Computed values

r²SCAN gives the (331) surface of PtBeGe in F-43m a surface energy of 0.97 J/m².
r²SCAN+rVV10 gives KPo₄Te₃ in Pm3̄m, no. 221 a magnetic moment of 0.00 μB per atom.
r²SCAN predicts that Nb3Mo2B12 in R-3m has a density of 6.36 g/cm³, an energy above competing phases of 18 meV/atom, a cohesive energy of 6.74 eV/atom and a states at Fermi level of 0.24 per eV per atom.
phonons alone in r²SCAN, at 300 K gives TaNi2TeSe in Pnma a mean free path of electrons at 300 K in r2SCAN of 3.4 nm.
r²SCAN gives Sc₅Si₂S₃ in Pmmn, no. 59 a volume of 17.9 Å³ per atom.
r²SCAN gives PtYSbO₆ in P312, no. 149 (temperature: 300) a lattice thermal conductivity along c at 300 K by the Boltzmann equation in r2SCAN of 9.71 W/(m K).
r²SCAN predicts that GaZn₂Cu₃ in Pmma, no. 51 has a volume of 12.7 Å³ per atom.
derived from AMSET without the carriers' screening of phonons (r²SCAN's bands fitted to HSE06's, with spin-orbit coupling), and from the phonons' Boltzmann equation (r²SCAN+rVV10) predicts that Tl4Si2Te5Se in P21 (temperature: 300) has a peak figure of merit with electrons at 600 K for the lattice scaled from 300 K of 1.53.
r²SCAN+U predicts that Mn₄Ba₈O₁₃ in C2, no. 5 has a volume of 17.3 Å³ per atom.
r²SCAN gives Co₆MnTa in Fm3̄m, no. 225 a largest atomic moment of 3.59 μB, a magnetisation of 1.41 T, a size of the spin polarisation at Fermi level of 64 % and a lead of parallel spins over the best other order of 50 meV per magnetic atom.
r²SCAN with independent particles and HSE06's gap, at long wavelengths predicts that SiAs5 in P2/m (gap: HSE06, wavelength: 589, thickness: 500) has a long-wave refractive index by independent particles of 3.37 and a long-wave birefringence by independent particles of 0.303.
r²SCAN predicts that RuV in Pmma, no. 51 has a volume of 13.4 Å³ per atom. In the lab, RuV (Pm-3m) shows a volume of 13.37 Å³/atom (diffraction).
r²SCAN predicts that AuCu₃KTe₂ in P4/nmm, no. 129 has a shear modulus of 15 GPa and a Young's modulus of 40 GPa.
r²SCAN gives Re₂PrSiC in Cmcm, no. 63 (remark: 4f moments left out) a magnetic moment of 0.00 μB per atom.
r²SCAN gives Al₅Zn₁₂Na₂ in R3̄m, no. 166 a magnetic moment of 0.00 μB per atom.
r²SCAN+rVV10 predicts that Sn₄CaTe₅ in P4/mmm, no. 123 has a formation energy of -0.60 eV per atom.
HSE06+D3 gives Sb8Se3S9 in P-1 a calculated least direct gap of 1.63 eV, a calculated band gap with spin-orbit coupling of 1.53 eV, a density of 5.28 g/cm³ and an energy above competing phases of 3 meV/atom.
r²SCAN gives MnCu₂Ge in I4/mmm, no. 139 a formation energy of -0.01 eV per atom.
r²SCAN+rVV10 gives the (212) face of In₂BrCl₂ in P4/mmm, no. 123 (remark: perhaps lowered by a distortion) a surface energy of 0.03 J/m².
r²SCAN predicts that BeMgLiBC₂ in Pmma, no. 51 has a volume of 8.5 Å³ per atom.
r²SCAN predicts that MnAg7 in Fm-3m has a formation energy of 0.04 eV per atom.
r²SCAN predicts that Ir₃RuTm₂ in P6₃/mmc, no. 194 has a phonon-limited resistivity at 300 K along the best direction in r2SCAN of 28.93 μΩ cm.
r²SCAN gives YCF in C2/m, no. 12 (spin-orbit: if heavy) a resistivity at 300 K of a square wire 8 nm wide in r2SCAN, with any correction for spin-orbit coupling of 17.4 μΩ cm.
r²SCAN+U gives MoLaBa₂O₆ in C2/m, no. 12 a volume of 16.0 Å³ per atom.